Computed values

With mBEEF, we obtain for Cu2Co8In5Ga (space group I4/mmm) a D(E) averaged from about 0.4 eV below to about 0.4 eV above E$_F$ of 0.686 states/eV per atom, a spin polarization ratio near the Fermi energy of -49.78 % and a highest spin magnetic moment among all atomic sites of 1.780 μB.

Calculations on Ta6Pt7 (space group R-3m) with PBEsol yield a D(E) averaged from about 0.4 eV below to about 0.4 eV above E$_F$ of 0.768 states/eV per atom, a polycrystalline shear modulus in the Voigt-Reuss-Hill approximation of 84.90 GPa, an E$_{VRH}$ of 230.5 GPa, a stiffness matrix element C11 of 481.4 GPa, a stiffness matrix element C12 of 192.3 GPa and a stiffness matrix element C13 of 149.4 GPa.

Calculations on V$_3$Cr$_4$ (space group R$\bar{3}$) (uniaxial [0001] strain of -0.5%) with PBEsol yield a D(E) averaged from about 0.4 eV below to about 0.4 eV above E$_F$ of 0.855 states/eV per atom, an elastic strain energy of 0.181 meV/atom and a stress along the uniaxial loading direction (positive for tension) of -0.873 GPa.

With rSCAN, we obtain for Ge5Te6 (space group R-3m) a D(E) averaged from about 0.4 eV below to about 0.4 eV above E$_F$ of 0.457 states/eV per atom.

Calculations on Hf$_2$TiPd$_2$Ni$_2$Sb$_4$ (space group Pm) (at p = 16 GPa) with BLYP yield a D(E) averaged from about 0.4 eV below to about 0.4 eV above E$_F$ of 0.377 states/eV per atom.

With r²SCAN, we obtain for TaMo$_3$Ru$_{10}$Co$_2$ (space group I4/mmm) (at p = 10 GPa) a D(E) averaged from about 0.4 eV below to about 0.4 eV above E$_F$ of 0.917 states/eV per atom.

Calculations on ZrPt$_2$In (space group P4/mmm) with PBEsol yield a D(E) averaged from about 0.4 eV below to about 0.4 eV above E$_F$ of 0.699 states/eV per atom and an E − E(Fm$\bar{3}$m ordering) of 144.5 meV/atom.

With PBEsol, we obtain for Pb$_2$Si$_{11}$C (space group Imm2) a D(E) averaged from about 0.4 eV below to about 0.4 eV above E$_F$ of 0.226 states/eV per atom.

Calculations on Ba$_2$Hf$_{13}$O$_{22}$ (space group Cmce) (at the lattice parameters of Ba$_2$Ti$_{13}$O$_{22}$) with AM05 yield a D(E) averaged from about 0.4 eV below to about 0.4 eV above E$_F$ of 0.225 states/eV per atom.

In experiments on La2NiO4 (Cmce), the ordered moment is 1.7 μB (for Ni, roughly, by neutron diffraction). With PBEsol, we obtain for La2NiO4 (space group Cmce) (remark: doubtful: it relaxed to a cell whose proportions differ from the given one's by over 8%) a D(E) averaged from about 0.4 eV below to about 0.4 eV above E$_F$ of 0.270 states/eV per atom, a spin polarization ratio near the Fermi energy of -42.66 % and a highest spin magnetic moment among all atomic sites of 0.428 μB.

With mBEEF, we obtain for Y$_6$AsP$_4$Bi (space group C2/m) (uniaxial [001] strain of -0.8%) a D(E) averaged from about 0.4 eV below to about 0.4 eV above E$_F$ of 0.097 states/eV per atom.

Calculations on NiAgB$_2$Cl$_8$ (space group P$\bar{3}$m1) with PBEsol (remark: doubtful: the average over energy may be far from the value at the Fermi level itself, and can even change the other way) yield a D(E) averaged from about 0.4 eV below to about 0.4 eV above E$_F$ of 0.247 states/eV per atom.

With MVS, we obtain for ordered Ti$_{0.5}$Hf$_{0.5}$Mn$_2$ (space group P$\bar{3}$m1) a D(E) averaged from about 0.4 eV below to about 0.4 eV above E$_F$ of 1.211 states/eV per atom.

With r²SCAN, we obtain for TiMnV$_4$Mo$_2$ (space group Pmmn) a D(E) averaged from about 0.4 eV below to about 0.4 eV above E$_F$ of 1.020 states/eV per atom.

Calculations on Mo3Pt12Al (space group P4/mmm) with HISS yield a D(E) averaged from about 0.4 eV below to about 0.4 eV above E$_F$ of 0.410 states/eV per atom, a spin polarization ratio near the Fermi energy of 46.53 % and a highest spin magnetic moment among all atomic sites of 1.961 μB.

With LDA, we obtain for Pt$_3$Ni$_5$Ge$_3$Si$_5$ (space group Cm) a D(E) averaged from about 0.4 eV below to about 0.4 eV above E$_F$ of 0.321 states/eV per atom.

With AM05, we obtain for Fe$_{12}$NiPd$_3$ (space group Pm$\bar{3}$m) a D(E) averaged from about 0.4 eV below to about 0.4 eV above E$_F$ of 1.038 states/eV per atom, a spin polarization ratio near the Fermi energy of -65.61 % and a highest spin magnetic moment among all atomic sites of 2.843 μB.

With rMS-RPBEl, we obtain for Mo$_{12}$Al$_3$Ir (space group Fm$\bar{3}$) (at the lattice parameters of Mo$_{12}$Co$_3$Ir) a D(E) averaged from about 0.4 eV below to about 0.4 eV above E$_F$ of 0.674 states/eV per atom.

With v2-sregTM, we obtain for GdPdAl (space group Pnma) a D(E) averaged from about 0.4 eV below to about 0.4 eV above E$_F$ of 0.563 states/eV per atom, a spin polarization ratio near the Fermi energy of 9.06 % and a highest spin magnetic moment among all atomic sites of 6.874 μB.

Calculations on NbW3SSe7 (space group P3m1) (at 4.5 GPa) with rev-vdW-DF2 yield a D(E) averaged from about 0.4 eV below to about 0.4 eV above E$_F$ of 0.238 states/eV per atom.

With rMS-RPBEl, we obtain for Pd3Pt2Ni3 (space group R3m) (spins ferromagnetic) a D(E) averaged from about 0.4 eV below to about 0.4 eV above E$_F$ of 0.838 states/eV per atom, a spin polarization ratio near the Fermi energy of -29.10 % and a highest spin magnetic moment among all atomic sites of 1.016 μB.

Calculations on U$_4$ReOsAl$_6$ (space group P$\bar{3}$m1) (+4.5% [0001] uniaxial strain, lateral dimensions fixed) with PBEsol yield a D(E) averaged from about 0.4 eV below to about 0.4 eV above E$_F$ of 1.621 states/eV per atom, a spin polarization ratio near the Fermi energy of 44.74 %, a highest spin magnetic moment among all atomic sites of 1.885 μB, an elastic strain energy of 24.38 meV/atom and a stress along the uniaxial loading direction (positive for tension) of 9.438 GPa.

With LDA, we obtain for ordered ZrPtSe$_{2.5}$Te$_{1.5}$ (space group Pm) (uniaxial [100] strain of -0.8%) a D(E) averaged from about 0.4 eV below to about 0.4 eV above E$_F$ of 0.285 states/eV per atom.

With mTASK, we obtain for HT-TiPtGe (-1.5% (001) biaxial strain) (remark: doubtful: the average over energy may be far from the value at the Fermi level itself, and can even change the other way) a D(E) averaged from about 0.4 eV below to about 0.4 eV above E$_F$ of 0.301 states/eV per atom.

With TPSS, we obtain for IrIn2BiO8 (space group Cmmm) a D(E) averaged from about 0.4 eV below to about 0.4 eV above E$_F$ of 0.397 states/eV per atom and a highest spin magnetic moment among all atomic sites of 0.000 μB.

With PBEsol, we obtain for GaVSe$_4$ (space group Pnc2) a D(E) averaged from about 0.4 eV below to about 0.4 eV above E$_F$ of 0.581 states/eV per atom, a polycrystalline shear modulus in the Voigt-Reuss-Hill approximation of 30.82 GPa, an E$_{VRH}$ of 81.72 GPa, a Poisson's ratio (Voigt–Reuss–Hill average) of 0.326, an aggregate compressional wave velocity V$_P$ of 4.467 km s⁻¹ and a S-wave velocity of the polycrystalline material of 2.272 km s⁻¹.

Calculations on In$_5$AlP$_3$Sb$_3$ (space group Amm2) with r²SCAN yield a D(E) averaged from about 0.4 eV below to about 0.4 eV above E$_F$ of 0.340 states/eV per atom.

With rVV10, we obtain for TaHfC2 (space group C2/m) a D(E) averaged from about 0.4 eV below to about 0.4 eV above E$_F$ of 0.272 states/eV per atom.

With LDA, we obtain for La$_2$MnPt$_3$As$_4$ (space group P$\bar{4}$m2) (ferromagnetic) a D(E) averaged from about 0.4 eV below to about 0.4 eV above E$_F$ of 0.520 states/eV per atom, a spin polarization ratio near the Fermi energy of -30.39 % and a highest spin magnetic moment among all atomic sites of 3.254 μB.

With vdW-DF3-opt1, we obtain for HfWMn$_4$ (space group P$\bar{3}$m1) a D(E) averaged from about 0.4 eV below to about 0.4 eV above E$_F$ of 1.348 states/eV per atom.

Calculations on Ta$_3$Nb$_2$Fe (space group Cmmm) ((110)-layered antiferromagnetic order) with HSE06 yield a D(E) averaged from about 0.4 eV below to about 0.4 eV above E$_F$ of 0.883 states/eV per atom and a highest spin magnetic moment among all atomic sites of 2.863 μB.

Calculations on Cu$_2$SnTe$_3$ (space group Cc) (chemically ordered, P1) with WC yield a D(E) averaged from about 0.4 eV below to about 0.4 eV above E$_F$ of 0.281 states/eV per atom.